First-principles data

Task: estimate the DFT-PBEsol result for monoclinic VTa3Se10 [#8] (under biaxial strain of +2% in the (001) plane).
Answer: volume 29 Å³ per atom

Q: What does DFT-PBEsol give for rock salt GeSe (under biaxial strain of -1.5% in the (001) plane)?
A: The volume is 21 Å³ per atom.
Experimentally, unstrained GeSe (Pnma) has a volume of 22.91 Å³/atom (diffraction).

Task: estimate the GW (G0W0 from PBE) result for NaLi5P2 [P3m1] (+2% biaxial strain in the (0001) plane).
Answer: theoretical smallest valence-to-conduction band gap at the same k-point 2.614 eV

Task: estimate the HSE06@PBE result for monoclinic Bi4CdZnSe8 [#5].
Answer: theoretical smallest valence-to-conduction band gap at the same k-point 0.803 eV

Task: estimate the DFT-PBEsol result for cubic TiMgO3 [#221] (remark: doubtful).
Answer: reciprocal of the direction-averaged inverse hole effective mass 1.388 m_0

Q: What does PET-OMat-S (machine-learned potential) give for tetragonal CoRuSi4 [#123] (under 4 GPa pressure)?
A: The volume is 14 Å³ per atom.

Q: What does DFT-r2SCAN give for Ta2PbSiGe4 [P-42m] (-2% biaxial strain in the (001) plane)?
A: The theoretical energy band gap is 0.0 eV.

Task: estimate the WC result for layered perovskite MoSr2O4 [#139] (uniaxially strained by -2.4% along [110]).
Answer: density of electronic states g(E) within roughly 0.2 eV on either side of the Fermi level 0.332 states/eV per atom